Computed values

rSCAN predicts that cubic NiAl2 (space group No. 225) has a DOS within ~0.2 eV of EF of 0.412 states/eV per atom and an avg. Fermi velocity vF of 9.340 10⁵ m/s.

rSCAN gives zinc blende MgSe (space group No. 216) a mean atomic volume of 26.1 A^3/atom.

SG4 gives trigonal In6P3AsSb2 (space group No. 156) a bulk modulus of 55 GPa.

vdW-DF3-opt2 gives trigonal SnPt4S3Se7 (space group No. 156) a mean atomic volume of 20.7 A^3/atom.

WC gives monoclinic ordered WSi0.5Ge0.5 (space group No. 10) a DOS within ~0.2 eV of EF of 0.653 states/eV per atom and an avg. Fermi velocity vF of 6.685 10⁵ m/s.

PET-OMAD-S (machine-learned potential) predicts that SnSi5Ge4 (space group Imm2) has a mean atomic volume of 22.2 A^3/atom.

BLYP gives monoclinic CsTlIn2Cl4 (space group No. 10) a formation enthalpy of -1.31 eV per atom.

PET-OMat-S+D3(BJ) (machine-learned potential) gives zinc blende InN (+0.8% equibiaxial strain in (001)) a mean atomic volume of 15.9 A^3/atom. Experimentally, unstrained InN (P63mc) has a volume of 15.39 Å³/atom (diffraction).